{"compound": "TiTe2", "space_group": "No. 166", "method": "DFT (r2SCAN)", "resistivity at 300 K (a) [μΩ cm]": 62, "resistivity at 300 K (c) [μΩ cm]": 900, "experimental value": "TiTe2 (P-3m1): resistivity 439 μΩ cm (single crystal, 295 K)"}
{"compound": "TiMnTeO6", "space_group": "No. 163", "method": "r2SCAN+U and HSE06", "strongest infrared line [cm-1]": 319, "strongest infrared line's intensity [km/mol]": 2708, "total infrared intensity [km/mol]": 8624, "highest polar longitudinal frequency [cm-1]": 753}